Calculated properties

- La2CCl (space group R-3m): r²SCAN average DOS within approximately ±0.2 eV of the Fermi level 0.400 states/eV per atom, mean Fermi velocity ⟨vF⟩ 4.845 10⁵ m/s, direction-averaged Drude plasma frequency 3.504 eV, unscreened plasma energy in the basal plane 4.106 eV, Drude plasma frequency for light polarized along c 1.769 eV, direction-averaged ρλ 21.46 10⁻¹⁶ Ω m²
- WZ GaAs: rMS-RPBEl atomic volume 23.4 Å3/atom [experiment: GaAs (F-43m): volume 22.59 Å³/atom (diffraction)]